First-principles data

Task: estimate the PET-OMat-S (machine-learned potential) result for K2NaGaAs2 (space group Ibam).
Answer: average volume per atom 28.4 Å^3/atom
As measured, K2NaGaAs2 (Ibam) has a volume of 27.31 Å³/atom (diffraction).

Q: What does EAM (force field) give for WMoAl10 (space group P312)?
A: The average volume per atom is 17.0 Å^3/atom.

Task: estimate the PET-MAD-S 1.6 (machine-learned potential) result for Mg4GeSiO8 (space group P3m1) (-1.6% [0001] uniaxial strain).
Answer: average volume per atom 10.6 Å^3/atom

Q: What does PBEsol give for Rh (space group Fm-3m)?
A: The average volume per atom is 13.5 Å^3/atom.
Measurements on it find a volume of 13.75 Å³/atom (diffraction).

Task: estimate the PBE result for CoNi3Si8 (space group C2/m) (+1% [010] uniaxial strain).
Answer: average volume per atom 13.4 Å^3/atom

Q: What does SevenNet-0 (machine-learned potential) give for BaMnPAs (space group I4/mmm)?
A: The average volume per atom is 22.5 Å^3/atom.

Task: estimate the MEAM (force field) result for α′-FeCo.
Answer: average volume per atom 11.7 Å^3/atom
Experiment gives it a volume of 11.66 Å³/atom (diffraction).

Q: What does rigid-ion Morse (force field) give for TiSiO4 (space group I-4) (+0.5% (110) biaxial strain)?
A: The average volume per atom is 20.1 Å^3/atom.

Task: estimate the PBE result for Zr3Ti4N7 (space group Immm) (-2% biaxial strain in the (100) plane).
Answer: average volume per atom 10.5 Å^3/atom

Q: What does PBEsol give for In4GaAlAs6 (space group P3m1)?
A: The average volume per atom is 26.4 Å^3/atom.

Task: estimate the PBE result for TiTaNbCo9 (space group P4mm) (-2% (001) biaxial strain).
Answer: average volume per atom 11.5 Å^3/atom

Task: estimate the GFN1-xTB (tight binding) result for Ga5Al2P2As5 (space group R3m).
Answer: average volume per atom 22.9 Å^3/atom